Calculations on monoclinic GaAl$_{3}$AsSb$_{3}$ in Cm (ε$_{biax}$ = +1% in the (100) plane) with PBEsol yield a volume of 27.9 Å³ per atom.
With PBEsol, we obtain for monoclinic BaCa$_{3}$O$_{4}$ in C2/m a volume of 15.4 Å³ per atom.
With MACE-MPA-0 (machine-learned potential), we obtain for trigonal SnSi$_{5}$C$_{6}$ in P3m1 (uniaxial strain ∥ [0001]: +3%) a volume of 11.7 Å³ per atom.
Calculations on monoclinic MoSSe in Cm (at a pressure of 1.5 GPa) with GFN1-xTB (tight binding) (remark: doubtful: it relaxed to a cell whose proportions differ from the given one's by over 8%) yield a volume of 18.5 Å³ per atom.
Calculations on InGa2PBi2 in I-4m2 (+3% biaxial strain in the (001) plane) with PET-OMAD-S (machine-learned potential) yield a volume of 29.8 Å³ per atom.
Calculations on V6GeSi in Pm-3 (+1% uniaxial strain along [001]) with PET-OMat-S (machine-learned potential) yield a volume of 13.3 Å³ per atom.
With r2SCAN, we obtain for monoclinic MoWGe$_{2}$ in P2$_{1}$ a volume of 15.4 Å³ per atom.
With PET-OMat-S (machine-learned potential), we obtain for rhombohedral Li$_{3}$Ru$_{3}$PdO$_{8}$ in R-3m a volume of 10.4 Å³ per atom.
As measured, GaAs (F-43m) has a volume of 22.59 Å³/atom (diffraction). Calculations on zinc-blende GaAs in F-43m with vdW-DF-cx yield a volume of 23.6 Å³ per atom.
With PBEsol, we obtain for orthorhombic In$_{2}$SnO$_{5}$ in Pnma a volume of 14.1 Å³ per atom.
Measurements on PbTiO3 (P4mm) find a volume of 12.63 Å³/atom (diffraction). With LDA, we obtain for tetragonal PbTiO$_{3}$ in P4mm a volume of 12.1 Å³ per atom.
In experiments on unstrained La2O3 (Ia-3), the volume is 18.62 Å³/atom (diffraction). Calculations on hexagonal La$_{2}$O$_{3}$ (ε$_{biax}$ = -4.5% in the (11-20) plane) with PBEsol yield a volume of 15.2 Å³ per atom.
Calculations on orthorhombic PdNiGe$_{2}$ in Pmn2$_{1}$ (ε$_{biax}$ = +3.6% in the (001) plane) with PBE yield a volume of 15.7 Å³ per atom.
With PW91, we obtain for orthorhombic MgHgH$_{3}$F in Amm2 (at a pressure of 2 GPa) a volume of 11.7 Å³ per atom.
In experiments on GaP (F-43m), the volume is 20.24 Å³/atom (diffraction). With GFN1-xTB (tight binding), we obtain for zinc-blende GaP in F-43m a volume of 22.5 Å³ per atom.
With PBEsol, we obtain for η-Cu2In in P63/mmc a volume of 14.5 Å³ per atom.